## ordered Si0.5Ge0.5 (space group R-3m), under uniaxial strain of +1.5% in the [0001] direction
PET-OMAD-S (machine-learned potential) results
volume: 21 A^3/atom

## Ge2Si3C3Sn2 (space group P3m1), biaxially strained by +1.5% in the (0001) plane
rev-vdW-DF2 results
volume: 17 A^3/atom

## In2NAs (space group R3m), under uniaxial strain of -1% in the [0001] direction
PBEsol results
volume: 21 A^3/atom

## RuVO4 (space group Cmmm), -1% biaxial strain in the (001) plane
PBEsol results
volume: 10 A^3/atom

## In3Na5O4 (space group I4/mmm)
PBE results
volume: 18 A^3/atom

## TaVN (space group P4/nmm)
PBEsol results
volume: 11 A^3/atom

## Ti3GeO8 (space group P3m1)
MACE-MPA-0 (machine-learned potential) results
volume: 24 A^3/atom

## γ-CsPbI3 (space group Pnma)
PET-MAD-S 1.6 (machine-learned potential) results
volume: 46 A^3/atom
observed: volume = 44.39 Å³/atom (293 K, diffraction)

## Pd2GeSi (space group Pmc21), -2% uniaxial strain along [001]
PBEsol results
volume: 15 A^3/atom

## ordered Cd0.5Zn0.5HF (space group Cmmm)
PBEsol results
volume: 12 A^3/atom

## RuNiAl2 (space group P4/mmm), -0.8% uniaxial strain along [001]
RPBE results
volume: 13 A^3/atom

## In2PN (space group P3m1)
r²SCAN results
volume: 20 A^3/atom

## NbO2 (space group Imma)
PBEsol results
volume: 17 A^3/atom
observed: NbO2 (I41/a): volume = 11.69 Å³/atom (diffraction)

## MoAs (space group P6_3/mmc)
optB88-vdW results
volume: 16 A^3/atom

## ordered InP0.2As0.8 (space group I-4m2)
GFN1-xTB (tight binding) results
volume: 28 A^3/atom

## ZnMg2SnO5 (space group P3m1)
rev-vdW-DF2 results
volume: 12 A^3/atom